crystal & space group & case & measured & theory & energy of formation [eV per atom] \\
\hline
MnGeO3 & R3c & - & - & r²SCAN+U & -1.91 \\
cesium lead chloride (CsPbCl3) & C2/c & - & - & r²SCAN+rVV10 & -1.76 \\
lanthanum manganese tantalum oxide LaMn2TaO6 & P2_1 & - & - & r²SCAN+U & -2.93 \\
magnesium titanium boride Mg3Ti2B10 & Cmmm & - & - & DFT (PBE) & -0.47 \\
rubidium manganese palladium chloride Rb2MnPdCl6 & P4/mmm & - & - & r²SCAN+U & -1.61 \\
Tl2Sn3Te10 & I422 & - & - & DFT (r2SCAN) & -0.17 \\
thallium copper fluoride Tl7Cu2F11 & Amm2 & - & - & DFT (r2SCAN) & -1.85 \\
titanium iridium phosphide TiIrP & Pnma & - & - & DFT (PBE) & -1.05 \\
triuranium silicide (U3Si) & I4/mcm & - & formation enthalpy = -100 kJ/mol, or -0.27 eV/atom (fluorine bomb calorimetry) & DFT (PBE) & -0.25 \\
silica (SiO2) & I4/mcm & - & SiO2 (α-tridymite): formation enthalpy = -909.06 kJ/mol (298 K) & DFT (r2SCAN) & -2.58 \\
barium cadmium thorium oxide BaCdThO4 & Cmc2_1 & - & - & DFT (r2SCAN) & -2.83 \\
FePS & P2_1/c & - & - & DFT (r2SCAN) & -0.50 \\
wolframite-type nickel molybdate & P2/c & - & NiMoO4 (C2/m): formation enthalpy = -251.3 kcal/mol (298 K) & r²SCAN+U & -1.74 \\
beta-lithium aluminide & - & - & formation enthalpy = -13 kcal/mol, or -0.282 eV/atom (298 K) & DFT (PBE) & -0.18 \\
strontium stannate (SrSnO3) & R-3 & - & - & r²SCANh & -2.41 \\
Mn-Co-Ga compound MnCo2Ga5 & P4_2/mmc & - & - & DFT (r2SCAN) & 0.14 \\
cesium aluminum titanium oxide CsAlTiO4 & R-3m & - & - & DFT (r2SCAN) & -3.02 \\
Cu2Mn5O12 & P-1 & - & - & r²SCAN+U & -1.57 \\
potassium tetrachlorochromate(II) (K2CrCl4) & P2_1/c & - & K2CrCl4 (phase not stated): formation enthalpy = -303.6 kcal/mol & r²SCAN+rVV10 & -1.95 \\
Rh2Sb & Fm-3m & - & - & DFT (r2SCAN) & -0.37 \\
Zr-Cr-Ni compound Zr2Cr3Ni & P6_3/mmc & no spin & - & r²SCAN+rVV10 & 0.06 \\
2H-AuAlO2 & P6_3/mmc & - & - & r²SCANh & -2.09 \\
calcium manganese iron oxide CaMnFe2O6 & Amm2 & - & - & r²SCAN+U & -2.08 \\
Gd-Pt-Cu compound GdPt2Cu3 & R3m & - & - & r²SCAN+rVV10 & -0.54 \\